DFT results

- beta-gallium monoselenide, (0001)-plane biaxial strain: +1.6%: PET-MAD-S 1.6+D3(BJ) (machine-learned potential) (remark: without LO-TO splitting) top optical phonon 298 cm-1; vs measured: unstrained GaSe (hexagonal layered (beta), P63/mmc): highest zone-centre phonon = 306.4 cm⁻¹ (single crystal, Raman scattering)
- ordered Ge₀.₅Si₀.₅O₂ (C222₁), (010)-plane biaxial strain: +1%: MACE-MPA-0 (machine-learned potential) (remark: without LO-TO splitting) top optical phonon 1067 cm-1
- ordered GaSe₀.₇₅S₀.₂₅ (P3m1): PBE+D3(BJ) (remark: without LO-TO splitting) top optical phonon 333 cm-1; vs measured: GaSe0.75S0.25 (alloy, P-6m2): highest zone-centre phonon = 324.9 cm⁻¹ (300 K, Raman scattering)
- B2NP (P-6m2): GFN1-xTB (tight binding) (remark: doubtful: it relaxed to a cell whose proportions differ from the given one's by over 8%; without LO-TO splitting) top optical phonon 1352 cm-1
- Al1 Pb1 Zn1 (P4mm): SevenNet-0 (machine-learned potential) (remark: without LO-TO splitting) top optical phonon 204 cm-1
- LuTaO4 (P2/c): CHGNet 0.3.0 (machine-learned potential) (remark: without LO-TO splitting) top optical phonon 774 cm-1
- Co1 Ni1 Si2 W8 (P422): MACE-MPA-0 (machine-learned potential) (remark: without LO-TO splitting) top optical phonon 360 cm-1
- F4 Mg1 Ni1 (Cmmm): PBE+U (remark: without LO-TO splitting) top optical phonon 498 cm-1
- Si9 Sn5 (R3m): PET-OMAD-S (machine-learned potential) (remark: without LO-TO splitting) top optical phonon 446 cm-1
- 2H-stannic sulfide, [112̄0], [11̄00] shear strain component = +3%: PBE+D3(BJ) (remark: without LO-TO splitting) top optical phonon 335 cm-1; vs measured: unstrained SnS2 (P-3m1): highest zone-centre phonon = 339 cm⁻¹ (single crystal, room-temperature far-infrared reflectivity)
- TaMo2Cu2Al6 (Cm): PET-OMat-S (machine-learned potential) (remark: without LO-TO splitting) top optical phonon 361 cm-1
- indium(II) selenide (InSe), 2D sheet: GGA-PBE (remark: without LO-TO splitting) top optical phonon 219 cm-1
- Nb1 Ru2 Si2 Sr1 (P4mm): MACE-MPA-0 (machine-learned potential) (remark: without LO-TO splitting) top optical phonon 325 cm-1
- ordered TiS₀.₅Se₁.₅ (P3m1): rev-vdW-DF2 (remark: without LO-TO splitting) top optical phonon 349 cm-1
- Li8TiO6 (R-3): GGA-PBE (remark: without LO-TO splitting) top optical phonon 637 cm-1
- perovskite potassium zinc trifluoride (Pm3̄m), +2% strain along [001], no Poisson relaxation: GGA-PBEsol (remark: without LO-TO splitting) top optical phonon 417 cm-1; vs measured: unstrained KZnF3 (Pm-3m): highest zone-centre phonon = 408.1 cm⁻¹ (single crystal, infrared reflectivity at room temperature)
- vanadium(IV) selenide (VSe₂) (P3̄m1): LDA (remark: not the ground state; without LO-TO splitting) top optical phonon 365 cm-1
- O14 P4 V2 Zn1 (P1̄): SevenNet-l3i5 (machine-learned potential) (remark: without LO-TO splitting) top optical phonon 1270 cm-1
- Al2 As2 Ga1 P1 (I4̄m2), biaxially strained by +3% in the (001) plane, cell otherwise fixed: GFN1-xTB (tight binding) (remark: without LO-TO splitting) top optical phonon 348 cm-1
- tetragonal tungsten silicide (I4/mmm), (100)-plane biaxial strain: -0.75%: PET-OMat-S (machine-learned potential) (remark: without LO-TO splitting) top optical phonon 445 cm-1; vs measured: WSi2 (I4/mmm): highest zone-centre phonon = 450 cm⁻¹ (film, Raman scattering)
- ordered In₀.₅Ga₀.₅S₀.₇₅Se₀.₂₅ (Pm): PET-MAD-S 1.6 (machine-learned potential) (remark: without LO-TO splitting) top optical phonon 365 cm-1
- C1 Ge1 Si2 (P3m1): GGA-PBE (remark: without LO-TO splitting) top optical phonon 696 cm-1
- Mg2 O3 Zn1 (I4/mmm), ε_[100] = +1.6%, uniaxial: SevenNet-0 (machine-learned potential) (remark: without LO-TO splitting) top optical phonon 554 cm-1
- Ge5 Si1 (Imm2), ε_[100] = -1%, uniaxial: PET-MAD-S 1.6 (machine-learned potential) (remark: without LO-TO splitting) top optical phonon 387 cm-1